DFT results

CuGaScTe4 (P222, no. 16) by HSE06 -> theoretical band gap 0.00 eV
C6H4S4 (P21/c, no. 14), under an applied pressure of 1.5 GPa by r²SCAN+D3(BJ) -> volume 12.4 Å³ per atom [expt.: C6H4S4 (P21/c) at ambient pressure: volume = 13.96 Å³/atom (150 K, diffraction)]
Co3NP (Cmcm, no. 63) by PBEsol+DMFT -> largest lasting moment of a d shell in the paramagnet 0.094 μB, largest instantaneous moment of a d shell 1.458 μB, mass enhancement of the quasiparticles 1.348
Hf2ZrNbO8 (C2/m) by SevenNet-l3i5 (machine-learned potential) -> volume 12.8 Å³ per atom
Zr6B3N2 (C2/m) by PBEsol -> formation energy -1.04 eV per atom
Cu2GeTe3 (Immm, no. 71) by SOGGA -> theoretical band gap 0.00 eV
AsC2Hf4S (P-6m2, no. 187), ε_[0001] = +0.5%, uniaxial by PBEsol -> volume 15.0 Å³ per atom
Br6Cs2FeNa (Fm-3m, no. 225) by PET-OMat-S (machine-learned potential) (remark: not the ground state; without LO-TO splitting) -> highest zone-center phonon frequency 172 cm⁻¹
Be2S5Zn3 (R3m, no. 160), ε_[0001] = -1.2%, uniaxial by HSE06 -> volume 17.6 Å³ per atom
AuHfPd (I4mm, no. 107) by PET-OMat-S (machine-learned potential) -> volume 17.8 Å³ per atom
C16H6S6 (C2/c), at 0.5 GPa by r²SCAN+D4 -> hole mass (harmonic mean over directions) 1.212 m_e
Al5Sb3Te3 (Pmm2), +1.5% biaxial strain in the (001) plane, other dimensions held by DD-RSH-CAM -> theoretical band gap 1.40 eV